Simulation summary

BP (#194)
functional: DFT-LDA
mean atomic volume: 15.4 Å³/atom
expt.: BP (F-43m): volume 11.68 Å³/atom (diffraction)

Al₂SbAs (#115)
functional: PET-OMat-S (machine-learned potential)
mean atomic volume: 26.8 Å³/atom

AlGa₃Y₄N₈ (#6)
functional: DFT-LDA
mean atomic volume: 14.3 Å³/atom

Cd₂TeSe (#123)
functional: DFT (PBEsol)
mean atomic volume: 24.8 Å³/atom

AlGa₂InP₄ (#8)
functional: PET-MAD-S 1.6 (machine-learned potential)
mean atomic volume: 21.6 Å³/atom

MoW₃Si₈ (#65)
functional: DFT (r2SCAN)
mean atomic volume: 13.4 Å³/atom

Na3AgF4 (Pm-3m)
functional: DFT (PBEsol)
mean atomic volume: 13.4 Å³/atom

Ti3CuAl2 (P2/m)
functional: SevenNet-l3i5 (machine-learned potential)
mean atomic volume: 15.5 Å³/atom

GaBAl₂As₂Sb₂ (#8)
functional: DFT (PBEsol)
mean atomic volume: 22.9 Å³/atom

Cd2ZnHgSSe3 (Pm)
functional: MACE-MPA-0 (machine-learned potential)
mean atomic volume: 27.6 Å³/atom

Zn₂SeS (#156)
functional: DFT (PBEsol)
mean atomic volume: 20.8 Å³/atom

Al₈In₂P₅Sb₂As₃ (#8)
functional: DFT (PBEsol)
mean atomic volume: 24.1 Å³/atom

Ta₂ZrC₃ (#71)
functional: SevenNet-l3i5 (machine-learned potential)
mean atomic volume: 11.8 Å³/atom

VHfTaSe6 (R3)
functional: PBE+D3(BJ)
mean atomic volume: 21.6 Å³/atom

ThP (Pm-3m)
functional: DFT (PBEsol)
mean atomic volume: 21.6 Å³/atom
expt.: ThP (Fm-3m): volume 24.69 Å³/atom (diffraction)

NbSi₃C₄ (#156)
functional: DFT (PBE)
mean atomic volume: 11.5 Å³/atom

Bi₂Sb₂Se₃Te₃ (#6)
functional: PET-MAD-S 1.6+D3(BJ) (machine-learned potential)
mean atomic volume: 31.0 Å³/atom

Pb₂Li₆NaKO₈ (#1)
functional: MACE-MPA-0 (machine-learned potential)
mean atomic volume: 12.6 Å³/atom

Ti₂PbSrO₆ (#225)
functional: DFT (r2SCAN)
mean atomic volume: 12.1 Å³/atom

Cu3TaSeS3 (R3m)
functional: PET-OMat-S (machine-learned potential)
mean atomic volume: 21.6 Å³/atom

Mg₃Se₂S (#36)
functional: DFT (PBEsol)
mean atomic volume: 24.9 Å³/atom

Heusler AlRu₂Nb
functional: DFT-LDA
mean atomic volume: 14.1 Å³/atom
expt.: volume 14.43 Å³/atom (diffraction)

LaYTa2O8 (C2)
functional: DFT (PBE)
mean atomic volume: 13.3 Å³/atom

Ti5MoN6 (C2/m)
functional: DFT (r2SCAN)
mean atomic volume: 9.6 Å³/atom